DFT results

At the HSE06 hybrid DFT level, GaN shows a computed min. direct gap of 3.16 eV and a computed band-gap energy (incl. SOC) of 3.16 eV. Measurements on it find a band gap of 3.44 eV (direct) and a band gap of 3.4 eV (wurtzite, optical). At the r2SCAN+rVV10 level, a (311)-oriented Cs2NaSbCl6 double perovskite surface in Fm-3m shows a surface formation energy of 0.30 J m⁻². At the HSE06 hybrid DFT level, Ca$_4$TiSn$_3$Si$_4$O$_{20}$ in P$\bar{1}$ shows a heat of formation of -2.74 eV atom⁻¹. According to r2SCAN meta-GGA, double perovskite Ba$_2$LuNbO$_6$ has a heat of formation of -3.41 eV atom⁻¹. At the r2SCAN+rVV10 level, In$_4$Se$_3$ in Pnnm shows an energy of the next band above the CBM at the same k-point, relative to the CBM of 0.29 eV, a minimum VB1–VB2 splitting over states near the VBM of 0.23 eV, a hole effective mass in the lightest direction of 0.12 m_0, a largest principal effective mass of holes of 1.09 m_0, a depth of the highest opposite-spin valence state below the valence band maximum of 0.00 eV and an energy separation between the highest and second-highest valence bands at the VBM k-point of 0.28 eV. According to r2SCAN meta-GGA, a CoSb2-type IrN$_2$(101) slab has a surface formation energy of 2.13 J m⁻². At the r2SCAN meta-GGA level, SrRhP in P213 shows a K$_0$ of 95 GPa. At the r2SCAN meta-GGA level, a Cu$_2$ZnSiTeS$_3$(001) slab in Cm (remark: may be polar) shows a surface formation energy of 0.94 J m⁻². According to Boltzmann equation in r2SCAN, Ca$_3$GaN$_3$ in P6$_3$/m has a coherence fraction κ$_C$/(κ$_P$ + κ$_C$) at 300 K from r2SCAN BTE calculations of 3.25 %, a lattice thermal conductivity anisotropy ratio κ$_{max}$/κ$_{min}$ at 300 K (BTE, r2SCAN) of 1.28, a lattice thermal conductivity along the least conductive direction at 300 K (BTE, r2SCAN) of 6.92 W m-1 K-1, a ⟨Γ/ω⟩ (phonon BTE, r2SCAN, 300 K) of 1.49 % and a mean phonon thermal conductivity at 300 K calculated with the r2SCAN functional of 7.6 W m-1 K-1. At the Boltzmann equation in r2SCAN level, ordered Hf$_{0.75}$Ti$_{0.25}$O$_2$ in P$\bar{1}$ shows a coherence fraction κ$_C$/(κ$_P$ + κ$_C$) at 300 K from r2SCAN BTE calculations of 14.00 %, a lattice thermal conductivity anisotropy ratio κ$_{max}$/κ$_{min}$ at 300 K (BTE, r2SCAN) of 1.23, a lattice thermal conductivity along the least conductive direction at 300 K (BTE, r2SCAN) of 4.13 W m-1 K-1, a ⟨Γ/ω⟩ (phonon BTE, r2SCAN, 300 K) of 2.30 % and a mean phonon thermal conductivity at 300 K calculated with the r2SCAN functional of 4.54 W m-1 K-1. At the Boltzmann equation in r2SCAN+rVV10 level, Mg2SnSe4 in Pnma shows a coherence fraction κ$_C$/(κ$_P$ + κ$_C$) at 300 K from r2SCAN BTE calculations of 10.00 %, a lattice thermal conductivity anisotropy ratio κ$_{max}$/κ$_{min}$ at 300 K (BTE, r2SCAN) of 1.91, a lattice thermal conductivity along the least conductive direction at 300 K (BTE, r2SCAN) of 1.46 W m-1 K-1, a ⟨Γ/ω⟩ (phonon BTE, r2SCAN, 300 K) of 2.90 % and a r²SCAN+rVV10 κ$_l$,avg at T = 300 K of 2.2 W m-1 K-1. According to HSE06 hybrid DFT, Y$_3$InO$_6$ in R$\bar{3}$ has a computed min. direct gap of 5.37 eV and a computed band-gap energy (incl. SOC) of 5.19 eV. Measurements on Y1.5In0.5O3 (alloy, Ia-3) find a band gap of 4.7 eV (film, UV-vis transmission).